First-principles data

FrKBrCl (space group #10) | PBEsol | V/N: 39.3 Å³ per atom
Cd4Zn4S5Se3 (space group P3m1), on the lattice of Mg4Zn4S5Se3 | r²SCANh | calculated bandgap energy: 1.81 eV
HfMnRu₂ (space group #123) | r2SCAN | net spin moment: 0.86 μ_B/atom
CsCd₄P₂As (space group #123) | r2SCAN | lowest zone-center optical phonon frequency (negative if imaginary): 36.50 cm⁻¹
CuAgO₂ (space group #53) | PBEsol (remark: doubtful) | length of lattice vector b: 4.710 Å | c-axis length: 4.036 Å
Pb₂CdSn₃S₆ (space group #12) | SevenNet-l3i5 (machine-learned potential) | G_VRH: 15.76 GPa | Young's modulus E in the Hill approximation: 40.25 GPa | isotropic Poisson ratio (VRH): 0.277 | isotropic aggregate V_P: 2.955 km/s | v_t (polycrystal): 1.642 km/s | Debye temperature from elastic constants: 185.1 K
MgY₂GeO₆ (space group #148) | ωB97X | calculated bandgap energy: 11.94 eV
Hf3ZrCl8 (space group R3m) | r²SCAN+D3(BJ) | hole conductivity effective mass (directional harmonic mean): 0.598 m0 | highest zone-center phonon frequency of the computed cell: 329.8 cm⁻¹ | ΔE_mix vs. R3m ZrCl₂ and R3m HfCl₂: -0.001 meV atom⁻¹
VTaNb (space group #107) | r2SCAN | phonon contribution to the basal-plane electrical resistivity at 300 K: 29.85 μΩ cm | ρ_ph(300 K) along c: 46.65 μΩ cm | EPC constant λ: 1.513 | 300 K electron mean free path: 1.647 nm
CaIrMnSi2 (space group I-4m2) | HSE06 | compression modulus: 91 GPa
Cu5AuAs2 (space group I4/mmm) | r2SCAN | volumetric mass density: 5.711 g/cm³ | mean NN distance: 2.288 Å | a-axis length: 6.405 Å | c-axis length: 9.419 Å | average bond length from Cu to its 2 closest atoms: 2.266 Å | average bond length from Au to its 2 closest atoms: 2.447 Å
molybdenum diphosphide (space group #36), [100] axis strained uniaxially by -1.5% | r2SCAN | a-axis length: 3.115 Å | length of lattice vector b: 11.22 Å | c-axis length: 5.020 Å | volumetric mass density: 5.975 g/cm³ | mean NN distance: 2.266 Å | shortest Mo nearest-neighbour distance: 2.473 Å [measured: MoP2 (Cmc21): a = 3.13, b = 11.12 Å (single crystal, single-crystal X-ray diffraction, on the paper's own axes)]
CaBiS₂Cl (space group #12) | PBEsol (remark: without LO-TO splitting) | top zone-centre optical mode: 299 cm⁻¹
Rb₂PbSe₂O₈ (space group #166) | HSE06+BSE | E_b^exc of the direct-exciton ground state: 1.815 eV | energy of the lowest optically active exciton: 3.895 eV | 589 nm refractive index with excitonic contributions included: 1.897
Ga₂AlN₃ (space group #119), [110] axis strained uniaxially by +1.6% | HSE06 | calculated bandgap energy: 3.68 eV [measured: Ga2AlN3 (alloy, P63mc): band gap 4.09 eV (film, photoluminescence peak)]
Ba2YAsO6 (space group Fm-3m) | GW (G0W0 from HSE06) | calculated E_g^dir: 6.299 eV
WPt (space group #2) | r2SCAN | bulk resistivity at room temperature: 13.5 μΩ cm
Zr4S3SeTe4 (space group P3m1) | r²SCAN+rVV10 | E_form: -1.42 eV per atom
K2RbBiF6 (space group R3), +3% biaxial strain in the (11-20) plane | r2SCAN | low-frequency dielectric constant: 6.1
Cd₆S₅Se (space group #164) | WC (remark: doubtful: it includes the strain energy of another functional's geometry) | E_form: -0.53 eV per atom
Al3PAsSb (space group P3m1) | LDA | lowest zone-center optical phonon frequency (negative if imaginary): 52.93 cm⁻¹
BaSrZnP2 (space group Cmc21) | r2SCAN | a-axis length: 4.295 Å | length of lattice vector b: 16.72 Å | c-axis length: 7.505 Å | volumetric mass density: 4.342 g/cm³ | mean NN distance: 2.744 Å
ScGaF₆ (space group #148) | PBEsol | low-frequency dielectric constant: 7.2
SrZn₂PtGe (space group #107) | r2SCAN | phonon contribution to the basal-plane electrical resistivity at 300 K: 23.71 μΩ cm | ρ_ph(300 K) along c: 13.19 μΩ cm | EPC constant λ: 0.389 | 300 K electron mean free path: 10.19 nm
Y₃Zn₂Ga (space group #123) | SevenNet-0 (machine-learned potential) | G_VRH: 19.30 GPa | Young's modulus E in the Hill approximation: 52.54 GPa | stiffness matrix element C11: 87.13 GPa | stiffness matrix element C12: 51.44 GPa | stiffness matrix element C13: 50.99 GPa | stiffness matrix element C33: 86.72 GPa
Na₂LiTaO₄ (space group #8) | SevenNet-l3i5 (machine-learned potential) (remark: doubtful: the cell and its end members may not have kept one structure) | ΔE_mix vs. C2/m Li₃TaO₄ and C2/m Na₃TaO₄: 21.62 meV atom⁻¹
Cd₆SeTe₅ (space group #115) | HSE06 | m_e*: 0.10 m0
Sn₃Mg₃Se₅Te (space group #156) | CAM-B3LYP | calculated bandgap energy: 3.15 eV
Rb₂Li₂SSe (space group #99) | WC | calculated E_g^dir: 2.676 eV
YGa₄AlAs₆ (space group #156) | MACE-MPA-0 (machine-learned potential) | lowest zone-center optical phonon frequency (negative if imaginary): 18.54 cm⁻¹
SiGeO₄ (space group #30) | r2SCAN | average bond length from Si to its 6 closest atoms: 1.801 Å
KAuSe2 (space group P4/mbm) | PBEsol | E_form: -0.57 eV per atom